DFT results

At the HSE06 level, tetragonal indium nitride (space group P42/mnm) (-1.5% (001) biaxial strain, out-of-plane dimension fixed) shows a mean nearest-neighbour (NN) spacing of 2.108 Å, a min. In–1NN distance of 2.108 Å and a longest In–neighbour distance in the first coordination sphere of 2.171 Å. According to r2SCAN-L, orthorhombic V2Ga3Si (space group Fdd2) (remark: doubtful: it includes the strain energy of another functional's geometry) has a heat of formation of -0.07 eV per atom. Measurements on Pb4SO7 (phase not stated) find a formation enthalpy of -1.46 eV/atom (298 K). At the r2SCAN level, rhombohedral Pb4SO7 (space group R3) (remark: doubtful: it includes the strain energy of another functional's geometry) shows a heat of formation of -0.75 eV per atom. At the r2SCAN+D3(BJ)-ATM level, tetragonal PdAu6In (space group I4/mmm) shows a heat of formation of -0.17 eV per atom. Measurements on unstrained TeO3 (VF3-type rhombohedral (phase I, beta-TeO3), R-3c) find a band gap of 3.25 eV (powder). According to TPSSh, rhombohedral tellurium trioxide (space group R-3c) (under uniaxial strain of -0.8% in the [0001] direction) has a theoretical Eg of 2.54 eV. According to r2SCAN, triclinic Hg4Zn4SeSTe6 (space group P1) has an atomic volume of 30.0 Å³ per atom. At the PBEsol+DMFT level, CoPd (space group Pmma) (-1.5% biaxial strain in the (001) plane) shows a max. long-lived d moment (PM state) of 1.598 μB, a largest instantaneous d-shell moment m_inst of 1.881 μB and an effective mass enhancement of 4.398. According to r2SCAN, Zr5N4 (space group R-3m) has a length of lattice vector a of 3.242 Å, a c-axis lattice parameter of 39.88 Å, a ρ_calc of 7.029 g/cm3, a mean nearest-neighbour (NN) spacing of 2.277 Å, a min. N–1NN distance of 2.253 Å and a longest N–neighbour distance in the first coordination sphere of 2.318 Å. At the PBEsol level, monoclinic BaPbHgO2Br2 (space group Cm) shows a Debye temperature from elastic constants of 164.4 K. At the HSE06 level, monoclinic Mg2SiGeP2As2 (space group C2) (C2 chemical order, 50% hetero-pairs) shows a heat of formation of -0.40 eV per atom. According to HSE06, monoclinic InAl2P2Sb (space group Cm) (remark: without LO-TO splitting) has a maximum zone-center phonon frequency (no LO-TO splitting) of 439 1/cm. According to LDA, tetragonal silver thioarsenate (space group I-42m) has a theoretical Eg of 0.26 eV. According to PET-OMat-S (machine-learned potential), Mg2Fe3Ga (space group R-3m) has a heat of formation of -0.03 eV per atom. At the r2SCAN level, trigonal Cd4TaNbO9 (space group P3c1) shows a directional harmonic mean hole mass ⟨1/mh*⟩⁻¹ of 1.967 m₀. According to r2SCAN, cubic Y2AuMg (space group Fm-3m) (ε_biax = -2% in the (111) plane) has an atomic volume of 24.1 Å³ per atom. According to PBEsol, tetragonal NbPd5Si (space group P4/mmm) has a theoretical Eg of 0.00 eV.